Simulation summary

r²SCAN predicts that WC-type zirconium monotelluride (10-11) has a surface formation energy of 1.10 J m-2.
HISS predicts that BeSiP2 (Pna2_1) has a HISS-predicted energy gap of 2.32 eV and a calculated smallest vertical gap relative to the band gap Eg, both from HISS of 0.17 eV.
HSE06+D3 gives germanium(II) selenide (Cmc2_1) (remark: with a line 93% as strong at 186 cm⁻¹) a position of the strongest Raman peak (HSE06) of 66 1/cm.
HSE gives CuPt-ordered In2AsP (R3m) a calculated minimum direct band gap of 0.77 eV, a calculated density of 5.15 g cm⁻³ and a formation energy ΔEcp relative to the most competing phases of 8 meV per atom.
r2SCAN+rVV10 predicts that sulvanite-type Cu3TaSe4 (P-43m) has a calculated density of 6.45 g cm⁻³, a formation energy ΔEcp relative to the most competing phases of -67 meV per atom and a crystal binding energy relative to isolated atoms of 4.51 eV per atom.
r2SCAN with the gap of HSE06, with independent particles gives ZrNbO3N (P-1) an imaginary refractive index k of the film at 532 nm of 0.00 and a n_film(532 nm) of 2.66.
HSE predicts that Rb3Cu2ZnF9 (Cmcm) has a calculated band gap of 4.26 eV.
phonons alone in r2SCAN, at 300 K predicts that Zr3Si4Se (Pmmn) (spin-orbit: if heavy) has a ρph(300 K) from r2SCAN with any SOC correction of 38.10 μΩ·cm and a conduction-electron mean free path at 300 K calculated with r2SCAN plus any correction for spin-orbit interaction of 8.5 nm.
DD-r2SCANH with spin-orbit coupling gives MgAlAsSe (Pmn2_1) a bandgap difference (lowest direct − fundamental, DD-r2SCANH) of 0.00 eV.
anisotropic Eliashberg theory in r2SCAN gives NbGe (Pnma) (spin-orbit: if heavy) an anisotropic Migdal–Eliashberg critical temperature Tc (r²SCAN, SOC-corrected where applicable) of 12.0 K.
r²SCAN gives ZnGaGeN3 (C222_1) a calculated density of 6.10 g cm⁻³, a formation energy ΔEcp relative to the most competing phases of 13 meV per atom and a crystal binding energy relative to isolated atoms of 4.19 eV per atom.
r²SCAN predicts that Lu2PdSi3 (P6_3/mmc) has a net magnetization of 0.00 μB/atom.
r2SCAN+rVV10 predicts that H2Se4O9 (P1) has a calculated density of 3.71 g cm⁻³, a formation energy ΔEcp relative to the most competing phases of 28 meV per atom and a crystal binding energy relative to isolated atoms of 3.51 eV per atom.
r2SCAN+rVV10 gives iron ditelluride (111) (Pa-3) a surface formation energy of 0.65 J m-2.
at 0 K, r2SCAN gives K2LiSi4As5Te2 (Cmc2_1) a largest component of the clamped Pockels tensor of 5.35 pm/V, a n³r^S in the optimum orientation of 125.7 pm/V and a maximum clamped n³r/ε (ε along the applied field) of 12.77 pm/V.
r²SCAN gives Ca2MgMoH6 (Fm-3m) an incompressibility of 79 GPa.
Boltzmann equation in PET-MAD, on a structure that the potential relaxed and DFT didn't predicts that Cs2CuCdInS4 (Cc) (temperature: 300) has an average phonon thermal conductivity at 300 K from Boltzmann transport with an ML potential of 0.57 W/(m K), a largest principal value of the lattice thermal conductivity tensor at 300 K (machine learning interatomic potential, phonon BTE) of 0.61 W/(m K), a LTC in the most thermally resistive direction at 300 K from the phonon Boltzmann equation with MLIP force constants of 0.49 W/(m K), a ratio of κL along the most conductive direction to that along the least conductive at 300 K (Boltzmann transport, ML interatomic potential) of 1.24, a directionally averaged lattice thermal conductivity κL of the isotopically pure crystal at 300 K from the phonon BTE with an ML potential of 0.57 W/(m K) and a MLIP-BTE average phonon linewidth normalized by frequency at 300 K of 5.59 %.
r2SCAN+rVV10 gives NaSc3S4 (R-3m) a volume per atom of 18.6 A^3/atom.
HSE06+D3 gives ordered Cd0.8Zn0.2Te (R3m) a calculated minimum direct band gap of 1.68 eV, a calculated density of 5.94 g cm⁻³ and a formation energy ΔEcp relative to the most competing phases of 13 meV per atom. In the lab, Cd0.8Zn0.2Te (alloy, F-43m) shows a band gap of 1.57 eV (300 K, optical transmission cut-on).
r²SCAN gives Ba3PbNiCrRe2O12 (R3m) a max. atomic moment of 2.22 μB, a spontaneous magnetization of 0.09 T, an abs((N_↑ − N_↓)/(N_↑ + N_↓)) at EF of 100 % and an energy gain of the FM state over the most stable alternative spin configuration of -11 meV per magnetic atom.
r2SCAN+rVV10 gives ordered Hg0.5Cd0.5In2Se4 (F-43m) a calculated density of 6.30 g cm⁻³ and a crystal binding energy relative to isolated atoms of 3.09 eV per atom.
r²SCAN predicts that MgNi2V2O8 (Cmce) has a net magnetization of 0.00 μB/atom.
r²SCAN predicts that Po2Te (P-3m1) has a net magnetization of 0.00 μB/atom.
r2SCAN+rVV10 with the gap of HSE06, with independent particles predicts that divanadium pentoxide (C2/m) has an imaginary refractive index k of the film at 248 nm of 0.64 and a n_film(248 nm) of 2.91.